- ferroelectric alpha-K2ZnBr4 in P21, neutral K vacancy (site 2 of 2), 28-atom cell: r2SCAN meta-GGA mean outward shift of the defect site's first shell of neighbours 0.089 Å, largest shift of a host atom 0.582 Å
- Co2 Ga9 Sr1 in P6/mmm, palladium dopant on a cobalt site, site fraction 1/4: r²SCAN+SOC density of states within about 0.4 eV of the Fermi level 0.247 states/eV per atom
- YNbSi in P4/nmm, (001) surface, 15.4 Å film: r2SCAN meta-GGA mean distance to the nearest neighbour 2.800 Å, distance between the film's outermost nuclei 13.05 Å, shortest distance between two atoms 2.710 Å
- Ag1 Sb5 Sn4 in I4/mmm: r2SCAN meta-GGA lattice constant a 4.297 Å, lattice constant c 30.16 Å
- Ca3 Zn1 (010) in Pnma, t_film = 5.0 Å: DFT (PBEsol) density of states within about 0.2 eV of the Fermi level 1.022 states/eV per atom
- F6 Na2 Ru1 in P-31m, cadmium dopant on a sodium site, site fraction 1/6: DFT (PBEsol) substitution energy 2.13 eV
- Al1 Co2 Mo1 in P4/mmm, neutral molybdenum vacancy, pure-element reservoirs, 32-atom supercell: GAM (remark: doubtful: it includes the strain energy of another functional's geometry) formation energy 4.02 eV
- Cu4 Ni4 Rh1 (001) in I4/mmm, t_film = 7.0 Å: DFT (PBEsol) (remark: doubtful) magnetic moment 0.13 μB/atom
- Al4 Cu2 Ti3 (001) in C2/m, t_film = 13.5 Å: HISS density of states within about 0.2 eV of the Fermi level 0.325 states/eV per atom
- HfTeHI in R3m, sheet, 1 layer: HISS+SOC theoretical smallest direct gap 2.584 eV, hole mass (harmonic mean over directions) 0.523 m_e
- Rh2 Sn4 Zn1 in R-3m, neutral antisite tin on the zinc sublattice, 28-atom simulation cell: r2SCAN meta-GGA mean outward shift of the defect site's first shell of neighbours 0.058 Å, largest shift of a host atom 0.101 Å
- Ga2BAs2Sb in Imm2: HSEsol+SOC (remark: doubtful) electron effective mass 0.18 m_e
- TiSn2TaS8 in P2/m: optPBE-vdW density of states within about 0.4 eV of the Fermi level 0.273 states/eV per atom
- Cd2 Eu1 Sb2 (10-11) in P-3m1, t_film = 10.7 Å: DFT (PBEsol) work function 3.54 eV
- lanthanum fluorosulfide (LaSF) in P-6m2, (11-20) facet, t_film = 16.4 Å: HSE12s theoretical smallest direct gap 2.746 eV [experimental value: bulk LaSF (P4/nmm): band gap = 2.8 eV (optical absorption edge)]
- Hf4Nb2TiC7 in Imm2, neutral C vacancy (site 6 of 7), 28-atom cell, from the pure elements: HSE06 hybrid DFT (remark: doubtful: it includes the strain energy of another functional's geometry) formation energy 0.62 eV